Ag6SeO6 in R-3, +2% biaxial strain in the (11-20) plane, other dimensions held by DFT-r2SCAN → energy relative to the unstrained structure 4.725 meV/atom, average of the two in-plane principal stresses (tension taken as positive) 2.973 GPa
Rh4AuCd3 in P4/mmm by BEEF-vdW → atomic volume 17.1 Å^3/atom
Ta3Mo4 in I4/mmm, #139 by EAM (force field) → lowest zone-center optical phonon frequency (negative if imaginary) 73.38 1/cm
Ni3AuS in Pm-3m, #221 by DFT-r2SCAN (remark: doubtful) → N(E) within ~0.2 eV of E_F 0.592 states/eV per atom
kesterite-type Cu2ZnSnSe4, sheared by +3% between the [100] and [001] axes by DFT-r2SCAN → average nearest-neighbor distance 2.438 Å, smallest first-neighbour distance of zinc 2.456 Å, longest Zn bond length in the first coordination shell 2.472 Å
C2H9N4Te4P in Cc, #9 by HISS → calculated E_g 1.93 eV
H6SeSBr2 in R3m, #160, (0001) plane strained biaxially by +0.5% by DFT (LDA) → effective mass of electrons 0.31 m_e
Ag2InAsS4 in Ama2 by DFT-r2SCAN → atomic volume 24.2 Å^3/atom
Rh4Sb4SeS3 in R3, #146, (0001) plane strained biaxially by +3% by DFT-r2SCAN (remark: doubtful) → effective mass of electrons 2.69 m_e
Dy2O2Se in P-3m1 by DFT-HSE06 → atomic volume 17.4 Å^3/atom
B20-type MnGe, (111) plane strained biaxially by +1% by DFT-r2SCAN → N(E) within ~0.2 eV of E_F 0.519 states/eV per atom, spin polarization near E_F -14.18 %, max. atomic spin moment m_s 2.925 μB; vs measured: unstrained MnGe (B20 cubic, P213): ordered moment = 1.83 μB (for Mn, 10 K, neutron powder diffraction)
CsSrH3 in Pm-3m, on the lattice of CsCaH3 by LAK → effective mass of electrons 0.44 m_e
Ga4Al2N3AsP2 in R3, #146 by DFT-PBEsol → N(E) within ~0.4 eV of E_F 0.091 states/eV per atom
Zr2Ta2NbRu in C2/m, #12 by DFT-r2SCAN → atomic volume 19.3 Å^3/atom
Cr2Co3Sn2 in R3m, -1% biaxial strain in the (0001) plane by DFT-PBEsol → magnetic moment 0.72 μB per atom
CoNi3S4 in P-43m, #215 by PET-OMat-S (machine-learned potential) → Voigt–Reuss–Hill shear modulus 18.42 GPa, Young's modulus E in the Hill approximation 48.20 GPa, elastic constant C11 78.95 GPa, elastic constant C12 23.51 GPa, elastic constant C44 13.93 GPa, Poisson's ratio (Voigt–Reuss–Hill average) 0.309